First-principles data

With r2SCAN, we obtain for Al1 Ga1 Sb2 in P-4m2 a hole effective mass (harmonic mean over directions) of 0.130 m_e.

Calculations on InB3N4 in P-43m (+0.75% biaxial strain in the (001) plane) with r2SCAN yield a hole effective mass (harmonic mean over directions) of 0.912 m_e, a ΔE vs. the undeformed cell of 1.261 meV atom⁻¹ and a half-trace of the in-plane stress tensor (compression negative) of 3.697 GPa.

With GLLB-SC, we obtain for BeZn2S3 in P3m1 (+1% biaxial strain in the (10-10) plane) a hole effective mass (harmonic mean over directions) of 0.503 m_e.

Calculations on Al2 As1 B1 P2 in I-4m2 with PBE yield a hole effective mass (harmonic mean over directions) of 0.288 m_e.

With optB88-vdW, we obtain for YPS4 in I-4 a hole effective mass (harmonic mean over directions) of 0.673 m_e.

With PBEsol, we obtain for Ca3 Ga3 Ge1 H3 Sn2 in R3 a hole effective mass (harmonic mean over directions) of 0.087 m_e, a Hill-averaged shear modulus GH of 35.89 GPa, a polycrystalline Young's modulus (Hill) of 86.86 GPa, a Γ-point frequency of the computational cell's topmost phonon branch of 1238 cm^-1, a mixing energy relative to CaGaGeH and CaGaSnH in the P3m1 structure of 4.931 meV atom⁻¹ and a VRH Poisson's ratio of 0.210.

Experiment gives CdSe (F-43m) a Young's modulus of 53 GPa (film, on GaSb (211)B substrate, nanoindentation). Experiment gives CdSe (P63mc) a hole mass of 0.6 m_e (density-of-states) and a shear modulus of 15.3 GPa. With PBEsol, we obtain for zinc-blende CdSe in F-43m a hole effective mass (harmonic mean over directions) of 0.124 m_e, a Hill-averaged shear modulus GH of 15.35 GPa, a polycrystalline Young's modulus (Hill) of 41.95 GPa, an elastic stiffness coefficient c11 of 63.83 GPa and an elastic stiffness coefficient c12 of 46.39 GPa.

Calculations on normal spinel dimagnesium titanate with mBJ (remark: doubtful) yield a hole effective mass (harmonic mean over directions) of 2.540 m_e.

Calculations on rocksalt strontium monoselenide (-0.75% strain applied along the [001] axis) with MS2 yield a hole effective mass (harmonic mean over directions) of 0.482 m_e, a ΔE vs. the undeformed cell of 0.748 meV atom⁻¹ and a tension-positive uniaxial stress of -0.788 GPa.

Calculations on cubic BAs in F-43m (at 5 GPa) with PBE yield a hole effective mass (harmonic mean over directions) of 0.233 m_e.

Calculations on tetragonal AGS with GLLB-SC yield a hole effective mass (harmonic mean over directions) of 0.487 m_e.

With GLLB-SC, we obtain for rocksalt strontium sulphide ((001) biaxial strain, ε = +3.6%) a hole effective mass (harmonic mean over directions) of 0.658 m_e.

Calculations on Al1 In1 P2 in P-4m2 ((100) biaxial strain, ε = +1.6%) with PBE+D3(BJ) yield a hole effective mass (harmonic mean over directions) of 0.255 m_e, a ΔE vs. the undeformed cell of 5.418 meV atom⁻¹ and a half-trace of the in-plane stress tensor (compression negative) of 2.318 GPa.

Calculations on Al1 As1 In2 P2 in I-4m2 with LAK yield a hole effective mass (harmonic mean over directions) of 0.257 m_e.

Calculations on Al4 As1 Sb3 in P-43m with PBEsol yield a hole effective mass (harmonic mean over directions) of 0.174 m_e, a Hill-averaged shear modulus GH of 30.83 GPa, a polycrystalline Young's modulus (Hill) of 78.46 GPa, a Γ-point frequency of the computational cell's topmost phonon branch of 348.5 cm^-1, a mixing energy relative to AlAs and AlSb in the F-43m structure of 22.98 meV atom⁻¹ and a VRH Poisson's ratio of 0.273.

When GeTe (R3m) is measured, the hole mass is 0.3 m_e (2e+20 carriers per cm³, density-of-states). When unstrained GeTe (R3m) is measured, the shear modulus is 23.4 GPa (ultrasonic pulse-echo time of flight) and the Young's modulus is 50.9 GPa (resonant ultrasound spectroscopy at room temperature). With PBEsol, we obtain for rhombohedral germanium monotelluride ((0001) biaxial strain, ε = +2%) a hole effective mass (harmonic mean over directions) of 0.073 m_e, a Hill-averaged shear modulus GH of 22.91 GPa, a polycrystalline Young's modulus (Hill) of 57.73 GPa, an elastic stiffness coefficient c11 of 95.88 GPa and an elastic stiffness coefficient c12 of 14.73 GPa.

Calculations on cubic aluminium phosphide with LDA (VWN) yield a hole effective mass (harmonic mean over directions) of 0.341 m_e.

With WC, we obtain for LiYS2 in R-3m (on the lattice of LiYSe2) a hole effective mass (harmonic mean over directions) of 0.902 m_e.

In experiments on GaP (F-43m) at ambient pressure, the hole mass is 0.6 m_e (weighted average). With MS2, we obtain for GaP (gallium(III) phosphide) (at 2 GPa) a hole effective mass (harmonic mean over directions) of 0.239 m_e.

Calculations on Ga1 In2 N3 in P-3m1 with r2SCAN yield a hole effective mass (harmonic mean over directions) of 0.603 m_e.

Calculations on sulvanite-type copper niobium selenide with r2SCAN yield a hole effective mass (harmonic mean over directions) of 0.646 m_e.

With GLLB-SC, we obtain for Al2 B1 In1 N4 in P-42m (-2% strain applied along the [001] axis) a hole effective mass (harmonic mean over directions) of 0.577 m_e.

With AM05, we obtain for Mg2GeO4 in Fd-3m (+1.5% biaxial strain in the (001) plane) (remark: doubtful) a hole effective mass (harmonic mean over directions) of 0.899 m_e.

Calculations on Al2 Ga1 P2 Sb1 in Cm with PBEsol (remark: doubtful) yield a hole effective mass (harmonic mean over directions) of 0.386 m_e.